Calculated properties

When vanadium(IV) sulfide (R3m, rhombohedral) is calculated with HSE06+D3(BJ) (remark: doubtful), the calculated Eg is 0.41 eV.

We ran optB88-vdW on Sc₂Ag₃ (I4/mmm, tetragonal) and found that its calculated Eg is 0.00 eV.

We ran optB88-vdW on ordered Ga₀.₄Al₀.₆P₀.₄Sb₀.₆ (R3m, rhombohedral) (external pressure of 1.5 GPa) and found that its calculated Eg is 0.31 eV.

When Ba2ScSbO6 (Fm-3m) is measured, the band gap is 4.2 eV (powder, diffuse reflectance). We ran vdW-DF3-opt1 on double perovskite Ba₂ScSbO₆ and found that its calculated Eg is 3.31 eV.

When YFeSi (P4/nmm, tetragonal) is calculated with DFT-r2SCAN, the calculated Eg is 0.00 eV.

Measurements on unstrained BaHgSe2 (Pmc21) find a band gap of 1.56 eV (optical diffuse reflectance spectroscopy). When BaHgSe₂ (Amm2, orthorhombic) (uniaxially strained by +1% along [100]) is calculated with DFT-PBEsol, the calculated Eg is 1.15 eV.

When Li₂N₃Br (P4/mbm, tetragonal) is calculated with DFT-HSE06, the calculated Eg is 4.51 eV.

When Pb₂CdSn₂S₅ (R-3m, rhombohedral) (+1.5% equibiaxial strain in (0001), other strain components zero) is calculated with DFT-HSE06, the calculated Eg is 0.74 eV.